Computed values

With PET-OMat-S (machine-learned potential), we obtain for LaNiRhSn2 (P4/nmm) an elastic constant C44 of 39.22 GPa, a Poisson's ratio (Hill average) of 0.338, a longitudinal speed of sound in a polycrystal of 4.156 km/s, a transverse speed of sound in a polycrystal of 2.057 km/s and an elastic Debye temperature of 248.3 K.
Calculations on BaCaPt (P4/nmm) with SOGGA (remark: without LO-TO splitting) yield a highest zone-center phonon of 236 cm-1.
Calculations on CaY2Pt3 (P4/mmm) (on the lattice of CaSc2Pt3) with GGA-PBEsol yield a computed band gap of 0.00 eV.
With PET-OMat-S (machine-learned potential), we obtain for SrCaMgGa7 (P-4m2) a formation energy of -0.39 eV/atom.
Calculations on Ag2AsMn2S6 (C2) with GGA-PBEsol (remark: doubtful: the cells may differ in a second way, such as a distortion that only some of them made, so their differences needn't come from the stated change) yield a magnetic moment of 0.49 μB/atom.
Measurements on unstrained CNb (Fm-3m) find a shear modulus of 198 GPa (room-temperature experiment of Brown et al. 1966) and a Young's modulus of 580 GPa. Measurements on unstrained CNb (rock salt, Fm-3m) find a C11 of 620 GPa (single crystal) and a C12 of 200 GPa (single crystal). With GGA-PBEsol, we obtain for CNb (Fm-3m) (on the lattice of HfC) a density of states within about 0.2 eV of the Fermi level of 0.407 states/eV per atom, a mean Fermi velocity of 7.481 10⁵ m/s, a shear modulus (Hill average) of 159.5 GPa, a Young's modulus (Hill average) of 377.1 GPa, an elastic constant C11 of 430.1 GPa and an elastic constant C12 of 81.70 GPa.
Calculations on Cr3GaSe8Ti (R3m) (spins 120° order) with GGA-PBEsol yield a mean distance to the nearest neighbour of 2.431 Å.
With MS-PBEl, we obtain for CS2 (Pa-3) (at 1.5 GPa) (remark: doubtful: it includes the strain energy of another functional's geometry) an enthalpy relative to the Pnma structure of 0.900 meV/atom.
When Co2FeGa (Heusler) is measured, the saturation moment per atom is 1.26 μB. With OFR2, we obtain for Co2FeGa (P4/mmm) a magnetic moment of 1.24 μB/atom.
With PBEsol0, we obtain for thortveitite-type Mg2As2O7 (C2/m) (+2% uniaxial strain along [010], other dimensions held) an onset of strong absorption (10 per μm) of 7.045 eV, a reflectance at 589 nm of 6.255 %, a refractive index at 589 nm of 1.667, an extinction coefficient at 589 nm of 0.000, a refractive index at 193 nm of 1.924 and an extinction coefficient at 193 nm of 0.048.
With r2SCAN-L, we obtain for NbS8WZr2 (P3m1) (remark: doubtful: it includes the strain energy of another functional's geometry) a formation energy of -1.23 eV/atom.
Calculations on Al2Ga2NP3 (P3m1) with vdW-DF3-opt1 yield a computed smallest direct gap of 0.170 eV.